* rock salt ILi: HSE06+D3 (remark: without LO-TO splitting) highest Γ-point phonon frequency 174 cm⁻¹ [expt.: ILi (Fm-3m): highest zone-centre phonon = 144 cm⁻¹ (film, far-infrared transmission)]
* Sr2PO3N (Pnma), electrons: HSE06 + SOC maximum power factor per unit relaxation time (PF/τ) at 900 K 16 ×10¹⁰ W/(m K² s)
* Al₃As₂CuSe₂ (P4̄m2): r2SCAN maximum Pockels coefficient r_max 0.62 pm/V, maximum electro-optic figure of merit n³r 13.1 pm/V, maximum n³r/ε with ε along the applied field 1.35 pm/V
* AgYTe₂(001) (P4̄2₁m)/GeO₂(101̄1) (P3₁21): r2SCAN+rVV10 with HSE06 band edges (remark: this method missed its lab check) band offset CBM(AgYTe₂) − CBM(GeO₂) -0.15 eV
* SrPt (P63/mmc): r2SCAN zz component of the Pt electric-field-gradient tensor in its principal axis system -37.7 ×10²¹ V/m², quadrupole asymmetry parameter for platinum 0.00
* B₄O₇Pb (Pmn2₁), N_O, 4b site (0.22, 0.87, 0.32), under growth conditions most favorable to the defect: r2SCAN with HSE06 band edges defect formation energy E^f for a mid-gap Fermi level 0.98 eV
* Rb3Ta(O2)4 (I-42m), electrons: HSE06 + SOC thermopower S with 1e+18 carriers/cm³ at 900 K -776 μV/K, thermopower S with 1e+19 carriers/cm³ at 900 K -578 μV/K, thermopower S with 1e+20 carriers/cm³ at 900 K -381 μV/K, thermopower S with 1e+21 carriers/cm³ at 900 K -194 μV/K
* CrGaNb₆ (Pm3̄): r2SCAN mean spins by Hirshfeld partitioning (Cr) 2.43 μB
* BiGaIn₁₄ (P4/mmm): r2SCAN E_above_hull 60 meV per atom
* B₂FeMnO₆ (P1̄): r2SCAN + SOC Mn orbital moment for magnetization along [1 −0.94 −0.42] -0.023 μ_B, Fe orbital moment for magnetization along [1 −0.94 −0.42] 0.019 μ_B, Mn orbital moment for magnetization along [1 0.56 0.73] -0.004 μ_B, Fe orbital moment for magnetization along [1 0.56 0.73] 0.018 μ_B
* PdTe₂ (C2/m): r2SCAN+rVV10 width of the hyperbolic region 0.00 eV
* Cd₄MgTe₅ (I4̄m2): r2SCAN+rVV10 Mg c-axis RMS displacement at 298 K 0.156 Å, u_rms,⊥c(Mg, 298 K) 0.150 Å, Cd c-axis RMS displacement at 298 K 0.169 Å, u_rms,⊥c(Cd, 298 K) 0.160 Å, Te c-axis RMS displacement at 298 K 0.149 Å, u_rms,⊥c(Te, 298 K) 0.138 Å